Compound  Space group  System  Method  Remark  Result  measured
LiInAuSn  F-43m  -  GGA-PBEsol  -  average volume per atom 20.0 A^3/atom  -
B2NSb  P3m1  -  r2SCAN meta-GGA  -  average volume per atom 12.1 A^3/atom  -
SnMoS4  P-6m2  -  r2SCAN+D3(BJ)  doubtful: the gap is so narrow that the bands may be inverted  me* 0.55 m_e  -
Ti2Ta2Ru5Ni  P4mm  uniaxial strain ε = -2.4% along [100]  GGA-PBEsol  -  unit-cell edge length c 14.88 Å; density ρ 11.98 g cm⁻³; ⟨dNN⟩ 2.609 Å; shortest bond length from Ni to its first coordination sphere 2.528 Å; longest Ni bond length in the first coordination shell 3.139 Å; average lateral strain 0.801 %  -
Pb3Sn2S5  C2/m  -  SCAN  -  average volume per atom 25.6 A^3/atom  -
Ca2NI  R-3m  -  GGA-PBEsol  -  average volume per atom 22.1 A^3/atom  -
Ca3AsSb  Pmm2  -1% biaxial strain parallel to (001)  B3LYP  -  calculated bandgap 1.74 eV  -
NbCoSi  P-62m  under +2.25% shear between [0001] and [1-100]  SCAN  -  near-Fermi-level density of states (DOS, window half-width ≈ 0.2 eV) 0.705 states/eV per atom  -
hexagonal GaTe  P63/mmc  -  PBE+D4  -  average volume per atom 29.6 A^3/atom  GaTe (C2/m): volume = 29.94 Å³/atom (diffraction)
WZrS3Se  P3m1  -  DFT-LDA  -  formation energy per atom -1.10 eV/atom  -
ZrSn3S8  R-3m  uniaxial strain ε = -1% along [0001]  PET-OMat-S (machine-learned potential)  -  average volume per atom 24.2 A^3/atom  -
Au2SbBi  P4/mmm  -  SevenNet-l3i5 (machine-learned potential)  -  average volume per atom 24.6 A^3/atom  -